First-principles data

Q: What does DFT-PBEsol give for AuCu3Ge4 (P2/m)?
A: The lattice parameter a is 5.037 Å, the b is 3.900 Å, the cell length c is 6.572 Å, the density is 8.723 g cm⁻³, the average nearest-neighbor distance is 2.487 Å and the cell angle beta (conventional cell) is 90.51 °.

Q: What does DFT-PBEsol give for Pd3AuCu4 (Pmm2) ([001] axis strained uniaxially by -2%)?
A: The lattice parameter a is 3.864 Å, the b is 5.316 Å, the cell length c is 5.168 Å, the density is 12.05 g cm⁻³, the average nearest-neighbor distance is 2.545 Å and the shortest Cu–X distance (X in the first shell) is 2.521 Å.

Q: What does DFT-r2SCAN give for Sn3Si7 (R3m)?
A: The lattice parameter a is 4.088 Å, the cell length c is 50.30 Å, the density is 3.782 g cm⁻³ and the average nearest-neighbor distance is 2.449 Å.

Task: estimate the DFT (LDA) result for CuO (P42/mmc) (+1% biaxial strain in the (001) plane).
Answer: lattice parameter a 2.888 Å, cell length c 5.018 Å, density 6.310 g cm⁻³, average nearest-neighbor distance 1.913 Å, shortest Cu–X distance (X in the first shell) 1.913 Å and d_max from Cu to its first coordination shell 1.913 Å
Experimentally, unstrained CuO (tenorite, C2/c) has a density of 6.508 g/cm³ (299 K).

Task: estimate the DFT-PBEsol result for Si5C3Ge2 (I-4m2) (+0.8% (001) biaxial strain).
Answer: lattice parameter a 3.340 Å, cell length c 24.92 Å, density 3.844 g cm⁻³, average nearest-neighbor distance 2.021 Å, shortest Ge–X distance (X in the first shell) 2.317 Å and d_max from Ge to its first coordination shell 2.323 Å

Q: What does DFT-PBE give for Mn2HgS3 (Imm2) (in the ferromagnetic phase)?
A: The lattice parameter a is 4.073 Å, the b is 12.15 Å, the cell length c is 5.730 Å, the density is 4.763 g cm⁻³ and the average nearest-neighbor distance is 2.451 Å.

Q: What does DFT-r2SCAN give for Sr2ZrTiO6 (P4/mmm)?
A: The lattice parameter a is 4.052 Å, the cell length c is 8.036 Å, the density is 5.164 g cm⁻³ and the average nearest-neighbor distance is 2.143 Å.

Task: estimate the DFT-PBE result for GaAl3O6 (R-3) (+1% biaxial strain in the (0001) plane).
Answer: lattice parameter a 4.977 Å, cell length c 13.62 Å, density 4.203 g cm⁻³, average nearest-neighbor distance 1.892 Å, shortest Al–X distance (X in the first shell) 1.868 Å and d_max from Al to its first coordination shell 2.037 Å

Task: estimate the DFT-PBEsol result for SiGe3 (P-4m2) (-1% (001) biaxial strain).
Answer: lattice parameter a 3.927 Å, cell length c 5.637 Å, density 4.699 g cm⁻³, average nearest-neighbor distance 2.407 Å, shortest Ge–X distance (X in the first shell) 2.398 Å and d_max from Ge to its first coordination shell 2.436 Å

Task: estimate the DFT-PBEsol result for TbAl4 (Imma) (-2% (001) biaxial strain).
Answer: lattice parameter a 4.306 Å, b 6.036 Å, cell length c 13.77 Å, density 4.951 g cm⁻³, average nearest-neighbor distance 2.738 Å and shortest Al–X distance (X in the first shell) 2.588 Å
As measured, unstrained TbAl4 (phase not stated) has a density of 4.661 g/cm³ (X-ray density).

Task: estimate the DFT-PBEsol result for Mg2Cd2Te3Se (C2) (-1% (001) biaxial strain).
Answer: lattice parameter a 14.06 Å, b 6.281 Å, cell length c 6.418 Å, density 4.809 g cm⁻³, average nearest-neighbor distance 2.670 Å and shortest Se–X distance (X in the first shell) 2.572 Å

Q: What does DFT-PBEsol give for Tl3AsSe2S (Cm) (+0.75% biaxial strain in the (001) plane)?
A: The lattice parameter a is 7.326 Å, the b is 9.658 Å, the cell length c is 6.065 Å, the density is 7.648 g cm⁻³, the average nearest-neighbor distance is 2.650 Å and the shortest As–X distance (X in the first shell) is 2.252 Å.

Q: What does PBE+U give for Bi2CrMnO6 (C2/c)?
A: The lattice parameter a is 9.495 Å, the b is 5.750 Å, the cell length c is 9.765 Å and the cell angle beta (conventional cell) is 107.8 °.

Task: estimate the DFT-PBEsol result for Na6LiAgS4 (C2/m).
Answer: lattice parameter a 14.04 Å, b 6.795 Å, cell length c 6.381 Å, density 2.315 g cm⁻³, average nearest-neighbor distance 2.544 Å and cell angle beta (conventional cell) 116.1 °

Task: estimate the r²SCAN+rVV10 result for Ge4Se3Te (Pm) (-1% (001) biaxial strain).
Answer: lattice parameter a 4.540 Å, b 3.851 Å, density 5.553 g cm⁻³, average nearest-neighbor distance 2.571 Å and shortest Ge–X distance (X in the first shell) 2.537 Å

Q: What does DFT-PBEsol give for lanthanum lutetium oxide (P3m1) (-1% (0001) biaxial strain)?
A: The lattice parameter a is 3.710 Å, the cell length c is 5.942 Å, the density is 8.483 g cm⁻³, the average nearest-neighbor distance is 2.268 Å, the shortest La–X distance (X in the first shell) is 2.311 Å and the d_max from La to its first coordination shell is 2.636 Å.

Task: estimate the PBE+U result for CoTiSbO6 (P42nm).
Answer: lattice parameter a 4.653 Å and cell length c 9.180 Å

Q: What does DFT-r2SCAN give for Y2TaNbO8 (P2) (at p = 8 GPa)?
A: The lattice parameter a is 5.059 Å, the b is 5.323 Å, the cell length c is 5.244 Å, the density is 6.850 g cm⁻³, the average nearest-neighbor distance is 1.960 Å and the shortest Nb–X distance (X in the first shell) is 1.846 Å.

Q: What does PBE+U give for Tl2Fe2Ge2O7 (Ama2)?
A: The lattice parameter a is 14.69 Å, the b is 10.64 Å and the cell length c is 5.434 Å.

Task: estimate the DFT-PBE result for Y2Ni3Ge4 (Cmce).
Answer: lattice parameter a 5.570 Å, b 14.51 Å and cell length c 7.256 Å

Q: What does DFT-PBEsol give for Ba2TiNbS6 (P-3m1) (-2.4% uniaxial strain along [1-100])?
A: The lattice parameter a is 6.635 Å, the cell length c is 5.698 Å, the density is 4.569 g cm⁻³, the average nearest-neighbor distance is 2.605 Å, the shortest Ba–X distance (X in the first shell) is 3.311 Å and the d_max from Ba to its first coordination shell is 3.430 Å.

Task: estimate the PBE+D3(BJ) result for 3R-molybdenum diselenide (R3m) (+1% (0001) biaxial strain).
Answer: lattice parameter a 3.317 Å, cell length c 18.87 Å, density 7.038 g cm⁻³, average nearest-neighbor distance 2.534 Å, shortest Mo–X distance (X in the first shell) 2.534 Å and d_max from Mo to its first coordination shell 2.535 Å
Experimentally, unstrained MoSe2 (3R, R3m) has a = 3.292, c = 19.392 Å. Experimentally, unstrained MoSe2 (P63/mmc) has a density of 6.9 g/cm³.

Task: estimate the DFT-PBEsol result for YInGa2O6 (P-3m1).
Answer: lattice parameter a 3.415 Å, cell length c 11.81 Å, density 6.112 g cm⁻³, average nearest-neighbor distance 1.992 Å, shortest Ga–X distance (X in the first shell) 1.915 Å and d_max from Ga to its first coordination shell 1.972 Å

Q: What does DFT-PBEsol give for a 2D sheet of W2S3Se (uniaxial strain ε_yy = -1%, y in-plane and ⊥ shortest lattice vector)?
A: The lattice parameter a is 3.183 Å, the b is 5.441 Å, the average nearest-neighbor distance is 2.412 Å, the vertical height h between the lowest and highest atoms is 3.300 Å, the shortest S–X distance (X in the first shell) is 2.385 Å and the d_max from S to its first coordination shell is 2.406 Å.

Task: estimate the DFT-PBEsol result for In3GaO6 (R3) (-1.5% biaxial strain in the (0001) plane).
Answer: lattice parameter a 5.299 Å, cell length c 14.41 Å, density 7.254 g cm⁻³, average nearest-neighbor distance 2.034 Å, shortest O–X distance (X in the first shell) 1.959 Å and d_max from O to its first coordination shell 2.258 Å

Task: estimate the DFT-PBEsol result for MnP-type nickel monosilicide (Pnma).
Answer: lattice parameter a 5.081 Å, b 3.376 Å, cell length c 5.506 Å, density 6.103 g cm⁻³, average nearest-neighbor distance 2.264 Å and shortest Ni–X distance (X in the first shell) 2.264 Å
Measurements on it find a = 5.175, b = 3.332, c = 5.609 Å (diffraction, on the paper's own axes) and a density of 5.97 g/cm³ (orthorhombic, calculated from X-ray lattice constants).

Q: What does DFT-PBE give for Hf2Zr2N3 (R3m)?
A: The lattice parameter a is 3.217 Å, the cell length c is 31.91 Å, the density is 10.13 g cm⁻³, the average nearest-neighbor distance is 2.265 Å, the shortest N–X distance (X in the first shell) is 2.229 Å and the d_max from N to its first coordination shell is 2.312 Å.

Task: estimate the DFT-r2SCAN result for WMo3C4 (P63/mmc) (-1.2% (0001) biaxial strain).
Answer: lattice parameter a 5.763 Å, cell length c 5.741 Å, density 10.45 g cm⁻³, average nearest-neighbor distance 2.194 Å, shortest W–X distance (X in the first shell) 2.192 Å and d_max from W to its first coordination shell 2.192 Å

Task: estimate the DFT-PBE result for TaNbO5 (C2/m) ([010] axis strained uniaxially by -1%).
Answer: lattice parameter a 13.60 Å, b 7.693 Å, cell length c 3.875 Å, density 5.990 g cm⁻³, average nearest-neighbor distance 1.926 Å and shortest Nb–X distance (X in the first shell) 1.916 Å

Task: estimate the DFT-r2SCAN result for Ti2ZrMoC4 (C2/m) (+0.75% (001) biaxial strain).
Answer: lattice parameter a 10.45 Å, b 3.159 Å, cell length c 5.412 Å, density 6.249 g cm⁻³, average nearest-neighbor distance 2.182 Å and shortest C–X distance (X in the first shell) 2.147 Å

Q: What does DFT-PBEsol give for Pt2GeSi (Pmc21) ([100] axis strained uniaxially by -1.6%)?
A: The lattice parameter a is 3.594 Å, the b is 6.066 Å, the cell length c is 5.697 Å, the density is 13.13 g cm⁻³, the average nearest-neighbor distance is 2.442 Å and the shortest Pt–X distance (X in the first shell) is 2.407 Å.

Q: What does PBE+D3(BJ) give for InSbSe2Te (R3m) (+1% (0001) biaxial strain)?
A: The lattice parameter a is 4.162 Å, the cell length c is 27.71 Å, the density is 6.256 g cm⁻³, the average nearest-neighbor distance is 2.862 Å, the shortest Se–X distance (X in the first shell) is 2.819 Å and the d_max from Se to its first coordination shell is 3.011 Å.